Compound & Space group & Case & Theory & Remark & Result & lab value \\
\hline
C15 ZrV2 & Fd-3m & - & revTPSS & - & density of states at the Fermi level 2.066 states/eV per atom & - \\
Si₅C₃Ge₂ & Imm2 & uniaxial ε_[001] = +3%, ε_⊥ = 0 & PBE & - & mean distance to the nearest neighbour 2.033 Å; shortest distance from C to its first shell of neighbours 1.933 Å; longest distance from C to its first shell of neighbours 1.950 Å & - \\
alpha-Ga2O3 & R-3c & +2% uniaxial strain along [0001] & PBEsol & - & electron effective mass 0.22 m_e & Ga2O3 (alpha (corundum, rhombohedral), R-3c): electron mass 0.316 m_e (film, along c, infrared ellipsometry) \\
TaW2SnSe3S5 & P3m1 & +2.4% biaxial strain in the (0001) plane, other dimensions held & PBE+D3(BJ) & doubtful: the k-mesh, or the interpolation on it, may be too coarse & mean distance to the nearest neighbour 2.520 Å & - \\
WMo3O12 & Pm & +1.8% shear strain between [100] and [001] & rev-vdW-DF2 & - & mean distance to the nearest neighbour 1.778 Å; shortest distance from O to its first shell of neighbours 1.680 Å; longest distance from O to its first shell of neighbours 1.955 Å & - \\
Nb₂CGe & P6₃/mmc & lattice parameters set to Nb₂CIn values & SevenNet-0 (machine-learned potential) & - & lowest optical phonon at the zone centre (negative if imaginary) 26.40 cm⁻¹ & - \\
Mg₃SeTe₂ & P3m1 & - & MS2 & - & hole mass (harmonic mean over directions) 0.521 m_e & - \\
Hf₂FeKO₆ & Amm2 & - & PBE & - & lattice constant a 8.166 Å; lattice constant b 5.696 Å; lattice constant c 6.033 Å; density 6.485 g/cm³; mean distance to the nearest neighbour 2.077 Å & - \\
SrO & P63/mmc & started as P63/mmc & LDA & - & energy relative to the rocksalt structure 94.11 meV/atom & - \\
NbTaO₅ & Pm & ε_biax = +1.5% in the (001) plane & TPSS & doubtful & hole mass (harmonic mean over directions) 2.172 m_e & - \\
InGa3As3Bi & Amm2 & - & MACE-MPA-0 (machine-learned potential) & without LO-TO splitting & highest zone-center phonon 227 cm-1 & - \\
GeBi₃SbTe₇ & P3m1 & - & GW (G0W0 from PBE) & - & computed smallest direct gap 0.519 eV & - \\
skutterudite Os₄EuSb₁₂ & - & +3% strain applied along the [111] axis & PBE & doubtful & density of states within about 0.4 eV of the Fermi level 0.568 states/eV per atom; spin polarisation near the Fermi level 27.92 % & - \\
AlGa₅N₆ & P3m1 & - & PBEsol & - & hole mass (harmonic mean over directions) 0.523 m_e & - \\
AlInP₂ & P3m1 & - & PET-OMAD-S (machine-learned potential) & - & formation energy -0.36 eV/atom & - \\
TiHfC₂O₈ & I4̄m2 & under an applied pressure of 1.5 GPa & vdW-DF-cx & doubtful & electron effective mass 3.54 m_e & - \\
Cd4SSeTe2 & P3m1 & P3m1 order with 40% unlike pairs & SevenNet-l3i5 (machine-learned potential) & - & volume 32.1 Å³/atom & - \\
RuZrSiN & R3m & - & PET-OMat-S (machine-learned potential) & doubtful: it relaxed to a cell whose proportions differ from the given one's by over 8% & shear modulus (Hill average) 19.71 GPa; Young's modulus (Hill average) 56.16 GPa; elastic constant C11 158.5 GPa; elastic constant C12 135.4 GPa; elastic constant C13 106.4 GPa; elastic constant C33 130.5 GPa & - \\
Sn₂Pd₃Ni₃ & Pmm2 & - & PBEsol & - & volume 14.2 Å³/atom & - \\
Ge₃Si₃N₈ & Cc & ε_biax = +1.5% in the (001) plane & HSE06@PBE & - & computed band gap 4.20 eV & - \\
CuCoPtMo₉ & P4mm & - & PW91 & - & density of states within about 0.4 eV of the Fermi level 0.849 states/eV per atom; spin polarisation near the Fermi level -3.24 %; largest spin moment on one atom 0.470 μB & - \\
MnCo₃Fe₄ & Cmmm & - & MACE-MPA-0 (machine-learned potential) & - & volume 11.6 Å³/atom & - \\
Ga₂In₃P₅ & R3m & ε_biax = -1.5% in the (0001) plane & LDA & - & hole mass (harmonic mean over directions) 0.153 m_e; energy relative to the unstrained cell 5.203 meV/atom; mean in-plane stress, positive in tension -2.488 GPa & - \\
Sn₃SiO₈ & P2/m & - & rigid-ion Morse (force field) & - & volume 11.0 Å³/atom & - \\
Ti₂CaPbO₆ & Pmm2 & - & PBE & doubtful & hole mass (harmonic mean over directions) 1.415 m_e & - \\
ZrCl₄ & P2/c & uniaxial ε_[100] = +2.4%, ε_⊥ = 0 & PBE+D3(BJ) & - & computed smallest direct gap 3.621 eV & - \\
B2 YMg & Pm3̄m & starting from the Pmma phase & PBEsol & - & bulk modulus 43 GPa & bulk modulus 42 GPa (Voigt average from measured stiffnesses) \\
TaAlSr₂O₆ & P4/mmm & lattice parameters set to Ba₂AlTaO₆ values & PBEsol & - & mean distance to the nearest neighbour 2.119 Å; mean distance from the Sr site to its 12 nearest neighbours 2.831 Å & - \\
GeSi₃ & R3m & (0001) in-plane biaxial strain of +3%, no out-of-plane cell relaxation & Tersoff (force field) & without LO-TO splitting & highest zone-center phonon 483 cm-1 & Si0.75Ge0.25 (diamond-type random alloy, Fd-3m): highest zone-centre phonon 502 cm⁻¹ (film, 300 K, Raman scattering) \\
Hf₂ScRbO₆ & Amm2 & - & r2SCAN & doubtful & electron effective mass 2.01 m_e & - \\
Al₂GaSb₃ & P3m1 & ε_biax = +1.6% in the (101̄0) plane & PET-OMAD-S+D3(BJ) (machine-learned potential) & - & volume 28.5 Å³/atom & - \\
Pb₂Au & I4/mcm & - & PBEsol & - & density of states within about 0.2 eV of the Fermi level 0.391 states/eV per atom; melting point 596.6 K & melting point 253 °C (CuAl2 type, incongruent (peritectic)) \\